Computed values

Calculations on the (110) surface of MgInAlS4 in P4122 with r2SCAN+rVV10 yield an ionization energy of 5.96 eV.

Experiment gives the (110) surface of CdTe (F-43m) an ionisation energy of 5.78 eV ((110) face). With r2SCAN+rVV10, we obtain for the (110) surface of sphalerite-type cadmium(II) telluride an ionization energy of 5.52 eV.

With r2SCAN, we obtain for the (21-34) surface of Sc7AlO12 in R-3 an ionization energy of 5.67 eV.

Calculations on the (100) surface of Ca2Sn3O8 in C2/m with r2SCAN yield an ionization energy of 4.43 eV.

With r2SCAN, we obtain for the (10-14) surface of KYTe2 in R-3m an ionization energy of 4.79 eV.

Calculations on the (110) surface of YWN3 in C2/c with r2SCAN yield an ionization energy of 5.40 eV.

Calculations on the (100) surface of LaBiOS2 in C2/m with r2SCAN+D4 yield an ionization energy of 5.33 eV.

Calculations on the (30-1) surface of Sr5O4(O2) in C2/m with r2SCAN yield an ionization energy of 4.00 eV.